DFT results

With r²SCAN, we obtain for MnPd4Cu2Te (space group R-3m) a ρλ along the worst axis of 65.6 ×10⁻¹⁶ Ω m².
Calculations on Ti4Nb2Al3C3 (space group C2/c) with r²SCAN yield a shortest Ti–C bond length of 2.11 Å, a shortest Nb–C bond length of 2.15 Å and a shortest Ti–Al bond length of 2.86 Å.
With r²SCAN+rVV10, we obtain for BiPdScSe3 (space group P21/m) a hole density-of-states effective mass of 1.6 m_e, a 300 K effective density of valence-band states N_V of 4.9e+19 cm⁻³ and an E(VB) − E(VB−1) of 0.02 eV.
With r²SCAN, we obtain for UV2Al20 (space group Fd-3m) a Bader partial charge averaged over U sites of 0.91 e, a Bader partial charge averaged over V sites of -0.46 e and a Bader partial charge averaged over Al sites of 0.00 e.
As measured, C6H16GeI2P2 (P-1) has a volume of 12.36 Å³/atom (120 K, diffraction). Calculations on C6H16GeI2P2 (space group P-1) with r²SCAN+rVV10 yield a cell volume per atom of 12 A^3/atom.
With HSE06, we obtain for Ca3MgBr8 (space group R-3m) a theoretical smallest valence-to-conduction band separation at the same k-point of 5.17 eV and a theoretical band gap in the presence of spin-orbit coupling of 5.07 eV.
Calculations on LaNiPdSi2 (space group I-4m2) with r²SCAN yield an E_f of -0.8 eV/atom.
Calculations on Sr3P (space group R-3m) with r²SCAN+rVV10 yield a cell volume per atom of 46 A^3/atom.